rVV10 run on InAlSb₂ (P3m1) finished: mean atomic volume = 33.5 Å³ per atom
PET-OMat-S (machine-learned potential) run on InGaP2 (Cm), +1.5% uniaxial strain along [100] finished: mean atomic volume = 23.8 Å³ per atom
DFT (PBEsol) run on Na3F2Cl (Immm), Imm2 order finished: mean atomic volume = 15.8 Å³ per atom
MACE-MPA-0+D3(BJ) (machine-learned potential) run on Al4S3Se3 (P2/m) finished: mean atomic volume = 19.7 Å³ per atom
PET-OMat-S (machine-learned potential) run on Sc₃CoC₄ (Immm) finished: mean atomic volume = 11.1 Å³ per atom [measured: volume 11.11 Å³/atom (293 K, diffraction)]
DFT (PBEsol) run on Fe₃Co₂ (Fmmm), +0.75% biaxial strain in the (001) plane finished: mean atomic volume = 11.0 Å³ per atom
DFT (PBEsol) run on SrGa₂ (strontium digallide) (P6/mmm) finished: mean atomic volume = 25.0 Å³ per atom
DFT (PBE) run on LiBiTi2O6 (Pmm2), +2.4% uniaxial strain along [100] finished: mean atomic volume = 13.7 Å³ per atom
vdW-DF-cx run on ZrTaGe₂Si₂ (C2) finished: mean atomic volume = 16.2 Å³ per atom
CHGNet 0.3.0 (machine-learned potential) run on Al₄AsPSb₂ (Pm), at 1.5 GPa finished: mean atomic volume = 24.8 Å³ per atom
RPBE run on ZrSiC2 (P3m1) finished: mean atomic volume = 13.7 Å³ per atom
PET-MAD-S 1.6 (machine-learned potential) run on Cd3Se2Te (P3m1), +1.5% uniaxial strain along [0001] finished: mean atomic volume = 31.1 Å³ per atom
DFT (PBEsol) run on Co2Si-type dinickel germanide, -1.5% biaxial strain in the (001) plane finished: mean atomic volume = 11.4 Å³ per atom
DFT (PBEsol) run on GeSi3O8 (C2/m), +0.5% biaxial strain in the (001) plane finished: mean atomic volume = 8.3 Å³ per atom
PBE+D3(BJ) run on CdTe5 (Pmna), +0.5% uniaxial strain along [010] finished: mean atomic volume = 30.9 Å³ per atom
MACE-MPA-0 (machine-learned potential) run on NiAs-type molybdenum mononitride, -2% uniaxial strain along [1-100] finished: mean atomic volume = 9.8 Å³ per atom [measured: unstrained MoN (P63mc): volume 10.01 Å³/atom (diffraction)]
rev-vdW-DF2 run on HfSiTe (hafnium silicon telluride) (P4/nmm) finished: mean atomic volume = 22.5 Å³ per atom [measured: volume 21.84 Å³/atom (diffraction)]
LAK run on TiWAgCu₂ (I4mm) finished: mean atomic volume = 15.3 Å³ per atom
DFT (PBE) run on Sr₂MgMoO₆ (strontium magnesium molybdate) (Fm3̄m), at 7.5 GPa finished: mean atomic volume = 12.0 Å³ per atom [measured: Sr2MgMoO6 (P-1) at ambient pressure: volume 12.27 Å³/atom (diffraction)]
r2SCAN meta-GGA run on CaO₂ (calcium peroxide) (I4/mmm) finished: mean atomic volume = 12.1 Å³ per atom
DFT (PBEsol) run on h-ScN (P63/mmc) finished: mean atomic volume = 13.1 Å³ per atom [measured: ScN (Fm-3m): volume 11.46 Å³/atom (diffraction)]
DFT (PBEsol) run on Zn₂SmNd (Fm3̄m) finished: mean atomic volume = 23.5 Å³ per atom
PET-OMat-S (machine-learned potential) run on La2NAs (P3m1) finished: mean atomic volume = 29.5 Å³ per atom
PBE+D3(BJ) run on Cu3Zn3OS5 (P3m1), at 2 GPa finished: mean atomic volume = 16.7 Å³ per atom
DFT (PBEsol) run on InGaNAs (P3m1), -1.2% uniaxial strain along [0001] finished: mean atomic volume = 18.7 Å³ per atom
MACE-MPA-0 (machine-learned potential) run on Mg₂GaAl₃O₈ (Cm) finished: mean atomic volume = 10.3 Å³ per atom
SevenNet-l3i5 (machine-learned potential) run on HfRe2 (P63/mmc), +0.75% biaxial strain in the (0001) plane finished: mean atomic volume = 17.5 Å³ per atom
r2SCAN meta-GGA run on spinel disodium tungstate finished: mean atomic volume = 13.4 Å³ per atom [measured: volume 13.59 Å³/atom (298 K, diffraction)]
rigid-ion Morse (force field) run on alpha-lithium metaaluminate (R3̄m), +0.5% uniaxial strain along [0001] finished: mean atomic volume = 8.0 Å³ per atom [measured: unstrained LiAlO2 (P41212): volume 10.52 Å³/atom (diffraction)]
DFT-LDA run on BAs (P63/mmc), -1% biaxial strain in the (0001) plane finished: mean atomic volume = 17.1 Å³ per atom [measured: unstrained BAs (F-43m): volume 13.63 Å³/atom (diffraction)]
MACE-MPA-0 (machine-learned potential) run on Ba2BiNbO6 (Amm2) finished: mean atomic volume = 17.3 Å³ per atom
rev-vdW-DF2 run on SnCdO2 (Cm) finished: mean atomic volume = 16.2 Å³ per atom